DFT results

HSE predicts that BaAu2AgZn2 (C2/m) has an atomic volume of 22.6 Å³/atom.

HSE gives Co2PdSn4 (No. 166) an atomic volume of 18.6 Å³/atom.

TPSS predicts that CsLiO (No. 129) (remark: doubtful: it relaxed to a cell whose proportions differ from the given one's by over 8%) has an atomic volume of 21.1 Å³/atom.

r²SCAN gives MgCdHg2Te4 (No. 6) an atomic volume of 35.0 Å³/atom.

optB88-vdW predicts that ZrRhAl2 (P4/mmm) has an atomic volume of 16.7 Å³/atom.

PET-OMAD-S (machine-learned potential) gives Sr2Zn3HgAl4 (Amm2) an atomic volume of 20.6 Å³/atom.

r²SCAN predicts that MgZn3Se3Te (Amm2) (+3% biaxial strain in the (001) plane) has an atomic volume of 25.6 Å³/atom.

r²SCAN gives MoIr3 (Pm-3m) an atomic volume of 14.5 Å³/atom. In experiments on MoIr3 (P63/mmc), the volume is 14.29 Å³/atom (diffraction).

MS2 gives CuAu-I ordered InGaAs2 (No. 115) (uniaxially strained by +2% along [001]) an atomic volume of 25.5 Å³/atom.

optPBE-vdW predicts that MgCdZn2Te3S (No. 8) has an atomic volume of 29.8 Å³/atom.

PBE0+SOC predicts that GaInAsSb (P3m1) (+1.5% biaxial strain in the (11-20) plane) has an atomic volume of 29.3 Å³/atom.

HSE predicts that CoPd3 (P4/mmm) (+1% biaxial strain in the (001) plane) has an atomic volume of 14.6 Å³/atom.

HSE predicts that TiCo5S6 (No. 162) has an atomic volume of 12.7 Å³/atom.

PET-OMat-S (machine-learned potential) gives Ti3Pt4 (No. 139) an atomic volume of 16.1 Å³/atom.

MACE-MPA-0 (machine-learned potential) gives Ti4Cr4C3N (No. 107) an atomic volume of 10.8 Å³/atom.

DFT-LDA predicts that Cd4Zn2Se3STe2 (No. 5) has an atomic volume of 26.7 Å³/atom.

N12 gives HfTi3C2 (No. 6) an atomic volume of 13.5 Å³/atom.

r²SCAN predicts that La4IrZn3 (No. 123) has an atomic volume of 25.4 Å³/atom.

PET-OMat-S (machine-learned potential) gives MoNi5 (No. 123) an atomic volume of 11.6 Å³/atom.

GGA-PBEsol gives Pt5Tl (No. 65) an atomic volume of 16.0 Å³/atom.

GGA-PBEsol predicts that RbCuS (No. 139) (input structure in space group I4/mmm) has an atomic volume of 31.9 Å³/atom.

DFT-LDA predicts that Ca2SbI (No. 166) has an atomic volume of 32.1 Å³/atom.

DFT-LDA gives Sc2YAl2N5 (No. 160) (+3% isotropic strain within the (0001) plane) an atomic volume of 10.9 Å³/atom.

WC predicts that ZrMnCoGe (No. 216) has an atomic volume of 13.4 Å³/atom.

DFT-LDA predicts that Ge5SSe3Te (No. 160) (at 6 GPa) has an atomic volume of 19.9 Å³/atom.

r²SCAN predicts that Sn3SiO8 (P3) has an atomic volume of 21.5 Å³/atom.

HSE gives Sr2Y2NaAgSe6 (No. 38) an atomic volume of 26.3 Å³/atom.

HSE gives AgInGa4TeS3Se4 (No. 8) an atomic volume of 25.7 Å³/atom.

EAM (force field) gives NiCu3 (No. 12) an atomic volume of 11.6 Å³/atom.

SevenNet-l3i5 (machine-learned potential) gives Cs2FBr (R-3m) an atomic volume of 39.3 Å³/atom.

HSE12s predicts that NiAs-type aluminum monophosphide (No. 194) (at 4 GPa) has an atomic volume of 15.3 Å³/atom.

r²SCAN gives ThTeF2 (No. 59) (uniaxially strained by -2.4% along [001]) an atomic volume of 19.3 Å³/atom.